{"compound": "ordered ScAs0.5Sb0.5", "space_group": "P4/mmm", "method": "r2SCAN", "a-axis length [Å]": 4.023, "c [Å]": 5.696, "calculated density [g cm⁻³]": 5.162, "avg. NN distance rNN [Å]": 2.845, "As–neighbour distance averaged over the 6 closest atoms [Å]": 2.846}
{"compound": "intermetallic GdPdIn", "space_group": "P31m", "method": "PBEsol", "a-axis length [Å]": 7.588, "c [Å]": 3.887}
{"compound": "RuPt", "space_group": "P4/nmm", "system": "Zn substituting for Pt, 1 in 16", "method": "r2SCAN", "a-axis length [Å]": 2.711, "c [Å]": 7.808, "⟨dNN⟩ (dopant site, 12-fold coordination) [Å]": 2.762, "change in average atomic volume [%]": -0.271}
{"compound": "intermetallic LaIrPtGa2", "space_group": "Cmme", "method": "PBEsol", "a-axis length [Å]": 6.089, "b-axis length [Å]": 6.103, "c [Å]": 10.11}
{"compound": "scandium telluride (Sc3Te4)", "space_group": "Cmmm", "method": "r2SCAN", "a-axis length [Å]": 8.370, "b-axis length [Å]": 11.56, "c [Å]": 4.131}
{"compound": "A15 Cr3Rh", "system": "hafnium substituting for rhodium (HfRh), doped with 25% hafnium", "method": "PBEsol", "a-axis length [Å]": 4.627, "⟨dNN⟩ (dopant site, 12-fold coordination) [Å]": 2.667, "change in average atomic volume [%]": 3.571}
{"compound": "lithium gallium silicide (LiGaSi)", "space_group": "F-43m", "measured": "a = 6.091 Å (diffraction)", "method": "r2SCAN", "a-axis length [Å]": 5.830, "calculated density [g cm⁻³]": 3.512, "avg. NN distance rNN [Å]": 2.524, "minimum distance between any two atoms [Å]": 2.524}
{"compound": "Li7AuN2", "space_group": "Cmmm", "method": "r2SCAN", "a-axis length [Å]": 6.385, "b-axis length [Å]": 10.40, "c [Å]": 3.836}
{"compound": "ordered In0.5Ga0.5P0.75As0.25", "space_group": "P1", "system": "aluminum substituting for gallium (AlGa) (site 3 of 4), 1 out of 8", "method": "r2SCAN", "a-axis length [Å]": 4.039, "b-axis length [Å]": 6.998, "c [Å]": 13.96, "⟨dNN⟩ (dopant site, 4-fold coordination) [Å]": 2.427, "change in average atomic volume [%]": 0.037}
{"compound": "aluminum oxide (Al2O3)", "space_group": "Pm", "method": "HSE06", "a-axis length [Å]": 7.198, "b-axis length [Å]": 3.044, "c [Å]": 7.585}
{"compound": "delafossite copper gallium oxide", "system": "antimony substituting for gallium (SbGa), doped with 14.3% antimony", "method": "HSE06", "a-axis length [Å]": 3.066, "c [Å]": 17.23, "⟨dNN⟩ (dopant site, 6-fold coordination) [Å]": 2.240, "change in average atomic volume [%]": 5.887}
{"compound": "ScAu5", "system": "(010) film, about 8 Å thick", "method": "PBEsol", "a-axis length [Å]": 5.812, "b-axis length [Å]": 9.202, "avg. NN distance rNN [Å]": 2.827, "thickness between the outermost atoms [Å]": 6.029}